DFT results

Crystal & Space group & System & Functional & Theoretical maximum gap around the Fermi energy [eV] & Theoretical HOMO-LUMO gap [eV] & measured \\
\hline
Zn$_3$S$_2$Se & R3m & neutral antisite S on the Se sublattice, 24 atoms per supercell & PBE & 1.763 & 1.763 & - \\
Cd2HgSSe2 & Imm2 & Sb substituting for Hg, 1 in 5 & PBE & 0.752 & 0.000 & - \\
2H-WSe$_2$ & P6$_3$/mmc & neutral antisite Se on the W sublattice, (0001)-oriented, in-plane biaxial strain of +1%, supercell size 24 atoms & HSEsol & 0.437 & 0.000 & WSe2 (P63/mmc): band gap 1.2 eV (n-type) \\
LaYNb2O8 & C2 & neutral La-on-Nb antisite (site 2 of 2), 24-atom cell & PBE & 2.710 & 0.442 & - \\
CsRbSnI$_6$ & F-43m & Hf dopant on a Sn site, 1-in-4 replacement & PW91 & 0.958 & 0.280 & - \\
Se & P3121 & neutral O interstitial, 27-atom cell & HSE06@PBE & 0.823 & 0.823 & undoped Se (hexagonal selenium, P3121): band gap 1.8 eV (quoted experimental value) \\
WSSe & Pm & neutral Se vacancy (site 2 of 4), 24-atom cell & PBE+D3(BJ) & 0.289 & 0.289 & WSSe (P3m1): optical gap 1.9 eV (film, 1 layer, 0 K, photoluminescence) \\
MgCdZn$_6$O$_8$ & Cm & - & RPBE+D3 & 0.951 & 0.951 & - \\
SnGeSi$_2$O$_8$ & Immm & Ga dopant on a Sn site, 1-in-4 replacement & PBEsol & 2.623 & 0.000 & - \\
MgZn$_2$O$_3$ & Cm & neutral O interstitial, 36 atoms per supercell & HSE06@PBE & 3.416 & 3.416 & MgZn2O3 (alloy, P63mc): band gap 3.99 eV (film, optical transmission) \\
Sn3Ge2Si11 & Cm & neutral Sn-on-Si antisite (site 11 of 11), 48-atom cell & HSE06 & 0.371 & 0.371 & - \\
K$_2$TaNbO$_6$ & P4/mmm & - & HSE06 & 2.898 & 2.898 & KTa0.5Nb0.5O3 (alloy): band gap 3.6 eV \\